Computed values

HSE06@PBE run on Ga2InP3 (100) surface (space group I-4m2, No. 119), 5.9 Å thick layer finished: calculated lowest direct band-gap energy E_dir = 1.482 eV
LDA run on NbSe2Te2W (space group P3m1, No. 156), neutral tungsten-on-niobium antisite defect, 24 atoms per supercell, pure elements as reference (remark: doubtful: it includes the strain energy of another functional's geometry) finished: E_f = 0.96 eV
r2SCAN run on monoclinic Li2O3Zr (010) surface (space group C2/c, No. 15), 13.6 Å thick layer (remark: doubtful: it includes the strain energy of another functional's geometry) finished: γ_surf = 2.56 J/m^2
r2SCAN run on Ta2Nb3VN6 (space group P3m1), O substituting for N (site 6 of 6), 5.56% O finished: length of lattice vector a = 2.922 Å, unit-cell parameter c = 17.07 Å, mean dopant-site bond length (CN = 6) = 2.206 Å, per-atom volume change ΔV/V_0 = 0.143 %
PBEsol run on Fe2SeTe (space group Pmmn), (100) surface, 5.8 Å film finished: mean nearest-neighbour (NN) spacing = 2.366 Å, slab thickness between the outermost nuclei = 4.115 Å, shortest interatomic distance = 2.289 Å
PBE run on rock-salt ScN (space group Fm-3m), (001) surface, 6.8 Å film finished: γ_surf = 1.19 J/m^2
PBE run on CoNiSi3V (11-20) surface (space group R3m, No. 160), 5.7 Å thick layer (remark: doubtful) finished: WF = 4.56 eV
PBE run on fcc Co finished: magnetization M = 1.61 μB per atom [expt.: saturation moment per atom 1.7 μB (fcc, bulk phase value)]
PBE run on Ta2VC3 (space group Immm), (001) surface, 13.8 Å film finished: D(E) averaged from about 0.2 eV below to about 0.2 eV above E_F = 0.586 states/eV per atom
r2SCAN run on CGe2Si2Sn (space group P1, No. 1), substitutional phosphorus impurity at the carbon site (3-fold site), sublattice concentration 1/6 finished: D(E) averaged from about 0.4 eV below to about 0.4 eV above E_F = 0.126 states/eV per atom
HSE06@PBE run on zinc blende GaN (110) surface (space group F-43m, No. 216), 15.9 Å thick layer finished: EA = 3.82 eV [expt.: GaN (P63mc): electron affinity 4.1 eV (n-type)]
HSE06@PBE run on Te5Zr, freestanding sheet (remark: doubtful: the k-points may have missed a band edge, or a crossing of bands) finished: calculated energy gap between occupied and unoccupied states = 0.188 eV
SCAN run on GaP, slab model of the (110) surface, approximately 8 Å thick finished: ionization energy = 5.64 eV
PBE run on CoFe3 (010) surface (space group Cmmm, No. 65), 4.0 Å thick layer finished: D(E) averaged from about 0.2 eV below to about 0.2 eV above E_F = 0.933 states/eV per atom, DOS spin polarization near E_F = -48.22 %, maximum site-projected spin moment = 2.625 Bohr magnetons
BLYP run on Fe2CoAl (space group P4/mmm) finished: magnetization M = 1.39 μB per atom
PET-MAD-S 1.6 (machine-learned potential) run on tetragonal H2Hf (remark: doubtful: it relaxed to a cell whose proportions differ from the given one's by over 8%) finished: volume = 8.7 Å³/atom [expt.: volume 8.79 Å³/atom (diffraction)]
PBEsol run on CdF6Pt (space group R-3, No. 148), substitutional indium impurity at the cadmium site, sublattice concentration 1/4 finished: length of lattice vector a = 5.209 Å, unit-cell parameter c = 14.52 Å, mean dopant-site bond length (CN = 6) = 2.116 Å, per-atom volume change ΔV/V_0 = 1.545 %
PET-OMat-S+D3(BJ) (machine-learned potential) run on Co4SbAs3S4 (space group R3) finished: bulk elastic modulus = 144 GPa
PET-OMAD-S (machine-learned potential) run on AlAsGa2P2 (space group P3m1, No. 156) finished: elastic stiffness coefficient c44 = 35.97 GPa
PBEsol run on wurtzite GaSb (10-10) surface, 11.2 Å thick layer finished: γ_surf = 0.47 J/m^2
PBE run on Ta2Mo2CN (space group I-4m2), (100) surface, 6.5 Å film (remark: doubtful: it includes the strain energy of another functional's geometry) finished: γ_surf = 2.14 J/m^2
PBE run on β-cristobalite O2Si (space group I-42d, No. 122), substitutional silver impurity at the silicon site, sublattice concentration 1/8 finished: calculated widest band gap in the vicinity of the Fermi level = 4.164 eV, calculated energy gap between occupied and unoccupied states = 0.428 eV [expt.: undoped O2Si (phase not stated): band gap 9.0 eV (indirect)]
RPBE run on Al4BaGe3SiZr (space group Pm, No. 6) (remark: doubtful: it includes the strain energy of another functional's geometry) finished: energy of mixing ΔE_mix (reference states: BaZrAl4Ge4 and BaZrAl4Si4, both in space group P2/m) = 4.009 meV atom⁻¹
PBEsol run on AgNa3O2 (space group Ibam, No. 72), substitutional magnesium impurity at the sodium site (site 2 of 2), sublattice concentration 1/12 finished: calculated widest band gap in the vicinity of the Fermi level = 0.902 eV, calculated energy gap between occupied and unoccupied states = 0.000 eV